Simulation summary

When Sr2Bi in I4/mmm is calculated with PET-OMat-S (machine-learned potential), the V/N is 40 Å³/atom. In experiments on it, the volume is 36.98 Å³/atom (diffraction). We ran GFN1-xTB (tight binding) on ordered Hf0.25Ti0.75N in C2/m and found that its V/N is 9 Å³/atom. When Sn2SiGe5 in Ima2 is calculated with PET-OMat-S (machine-learned potential), the V/N is 26 Å³/atom. When BiSb3Se2Te4 in Cm is calculated with PBE+D3(BJ), the V/N is 30 Å³/atom. When MgCdTi2O6 in R3 is calculated with MACE-MPA-0 (machine-learned potential), the V/N is 11 Å³/atom. We ran DFT (PBEsol) on calcite-type AlBO3 in R-3c and found that its V/N is 8 Å³/atom. Measurements on AlBO3 (R-3c) find a volume of 7.91 Å³/atom (diffraction). When CoPt in P2/m is calculated with DFT (PBEsol), the V/N is 13 Å³/atom. In the lab, CoPt (P4/mmm) shows a volume of 13.34 Å³/atom (diffraction). When alpha-KHF2 is calculated with DFT (PBEsol), the V/N is 13 Å³/atom. Experimentally, it has a volume of 13.68 Å³/atom (diffraction). When NiAs-type VP in P63/mmc is calculated with DFT (PBEsol), the V/N is 13 Å³/atom. When it is measured, the volume is 13.62 Å³/atom (diffraction). When YTh3 in Pm-3m is calculated with DFT (PBEsol), the V/N is 31 Å³/atom. When ordered Cs0.5K1.5S3 in Cm is calculated with PET-OMAD-S+D3(BJ) (machine-learned potential), the V/N is 26 Å³/atom. We ran PET-OMAD-S (machine-learned potential) on Pb3SSeTe in P3m1 and found that its V/N is 29 Å³/atom. When W2MoSi6 in C222 is calculated with DFT-LDA, the V/N is 13 Å³/atom. We ran PET-OMat-S (machine-learned potential) on tetragonal AgInSe2 and found that its V/N is 29 Å³/atom. Experimentally, AgInSe2 (I-42d) has a volume of 27.00 Å³/atom (diffraction). We ran PET-OMat-S (machine-learned potential) on Ir2Pd3 in Immm and found that its V/N is 15 Å³/atom. We ran MACE-MPA-0 (machine-learned potential) on TiMo3N2 in Imm2 and found that its V/N is 12 Å³/atom. We ran SevenNet-0 (machine-learned potential) on TiGeSb in P4/nmm and found that its V/N is 19 Å³/atom. In experiments on it, the volume is 18.76 Å³/atom (295 K, diffraction). When ordered Sn0.25Si0.25Ge0.5 in R3m is calculated with PET-MAD-S 1.6 (machine-learned potential), the V/N is 25 Å³/atom. When CsCd4As3 in C2/m is calculated with DFT (PBE), the V/N is 29 Å³/atom. As measured, CsCd4As3 (P4/mmm) has a volume of 27.29 Å³/atom (200 K, diffraction). When PdPb2 in I4/mcm is calculated with DFT-LDA, the V/N is 23 Å³/atom. Experimentally, it has a volume of 22.95 Å³/atom (diffraction). When HfZrTi2Si8 in Cm is calculated with SevenNet-0 (machine-learned potential), the V/N is 16 Å³/atom. We ran DFT (PBEsol) on TiMoC in I-4m2 and found that its V/N is 13 Å³/atom. When Sr2Hf2Pb2As in Cc is calculated with PET-OMAD-S (machine-learned potential), the V/N is 28 Å³/atom. When LuYB8 in Pmc2_1 is calculated with DFT (PBEsol), the V/N is 10 Å³/atom.